According to PBE, monoclinic NbAlO4 [P21/c] (at 3 GPa) has a calculated smallest direct gap of 2.271 eV.

At the PBE0 level, orthorhombic CuScOTe [Pmm2] (remark: doubtful: the step to a band edge, which was taken from another method's bands, may not hold here) shows a calculated smallest direct gap of 1.072 eV.

At the HSE06@PBE level, rhombohedral SrCa2P2O8 [R-3m] shows a calculated smallest direct gap of 7.495 eV.

At the GLLB-SC level, MgCdTe2 [R3m] (-0.75% biaxial strain in the (0001) plane) shows a calculated smallest direct gap of 2.435 eV.

According to PBEsol, GeZr4O10 [I4/mmm] (at 8 GPa) has a calculated smallest direct gap of 0.664 eV.

At the HSE06@PBE level, trigonal SnZrS2Se2 [P3m1] (+1% uniaxial strain along [1-100]) shows a calculated smallest direct gap of 2.030 eV.

According to HSE06@PBE, K2NiF4-type ZrSr2O4 (at 8 GPa) has a calculated smallest direct gap of 5.286 eV.

According to HSE06@PBE, monoclinic ordered Hf0.5Zr0.5O2 [Pc] (-1% biaxial strain in the (100) plane) has a calculated smallest direct gap of 5.871 eV.

According to GW (G₀W₀@PBE), rutile GeO2 [P42/mnm] has a calculated smallest direct gap of 2.743 eV. As measured, it has a band gap of 4.68 eV (rutile, 10 K, optical absorption).

At the LDA level, orthorhombic GeF2 [Pnma] (-1.5% biaxial strain in the (010) plane) shows a calculated smallest direct gap of 4.235 eV.

At the revPBE level, monoclinic SnHfZrPb3O9 [Pm] shows a calculated smallest direct gap of 2.966 eV.

At the revTPSS level, cubic ordered Sr0.5Ca0.5Hf0.5Ti0.5O3 [F-43m] shows a calculated smallest direct gap of 2.643 eV.